Calculated properties

Within AM05, TaNi2 (space group P6/mmm) is found to have a calculated band gap E_g of 0.0 eV. In the lab, Ba2ScTaO6 (Fm-3m) shows a band gap of 4.66 eV (powder, diffuse reflectance). Ba2ScTaO6 (space group P4/mmm, No. 123) was studied in DFT-HSE06, where its calculated band gap E_g equals 4.5 eV. Within DFT-HSE06, LiY2RuO6 (space group P21/c) (remark: not the ground state) is found to have a calculated band gap E_g of 2.3 eV. RbAsS2 (space group Cc, No. 9) (under biaxial strain of +1% in the (010) plane) was studied in DFT (LDA), where its strain energy equals 0.911 meV/atom and its mean in-plane stress (negative in compression) equals 0.486 GPa. Within DFT-r2SCAN, zinc peroxide (ZnO2) (space group Pa-3, No. 205) ((001)-plane biaxial strain: -4.5%, cell clamped out of plane) is found to have a low-frequency dielectric constant of 9. Within HISS, AgCu5 (space group Cmmm, No. 65) is found to have a lowest optical phonon frequency at Γ (imaginary shown as negative) of 109.2 cm⁻¹. Co3Ni (space group P-6m2, No. 187) was studied in vdW-DF-C09, where its N(E) within ~0.4 eV of E_F equals 1.064 states/eV per atom, its spin polarization near the Fermi level equals -57.08 % and its highest spin moment of any atom equals 1.597 μ_B. Within HISS, HfPtCuIn (space group F-43m, No. 216) is found to have a calculated band gap E_g of 0.0 eV. half-Heusler ScPtBi was studied in PET-OMAD-S (machine-learned potential), where its speed of sound (longitudinal, polycrystalline) equals 3.869 km/s, its transverse acoustic velocity v_T in polycrystalline form equals 2.058 km/s and its Debye temperature Θ_D from the average sound velocity equals 243.4 K. Within PET-MAD-S 1.6+D3(BJ) (machine-learned potential), CsPbTlCl6 (space group P312, No. 149) is found to have an enthalpy of formation of -1.4 eV/atom. Within PET-OMat-S (machine-learned potential), RuNiAl2 (space group Fm-3m, No. 225) is found to have an enthalpy of formation of -0.7 eV/atom. VNi2Zn (space group P4/mmm, No. 123) was studied in DFT-PBEsol, where its elastic stiffness c13 equals 160.7 GPa, its elastic stiffness c33 equals 271.4 GPa, its elastic stiffness c44 equals 128.2 GPa, its free-carrier plasma energy averaged over all directions equals 5.200 eV, its bare in-plane plasma frequency ω_p,ab equals 5.092 eV and its unscreened plasma frequency along c equals 5.411 eV. Within DFT-r2SCAN, TiCu2Ga (space group F-43m) is found to have a theoretical density of 7.600 g/cc, an average nearest-neighbor distance of 2.589 Å, a lattice constant a of 5.980 Å and a smallest separation between any copper atom and another atom of 2.589 Å. Within DFT-HSE06, SrPdSb (space group P-6m2, No. 187) (+3% [1-100] uniaxial strain) (remark: without LO-TO splitting) is found to have a highest-frequency Γ mode without LO–TO splitting of 193 cm⁻¹. L21 TaNi2Al (under biaxial strain of -0.5% in the (001) plane) was studied in DFT-HSE06 (remark: without LO-TO splitting), where its highest-frequency Γ mode without LO–TO splitting equals 306 cm⁻¹. Within SOGGA, ZnCd5S2Te4 (space group P3m1, No. 156) is found to have an enthalpy of formation of -0.4 eV/atom.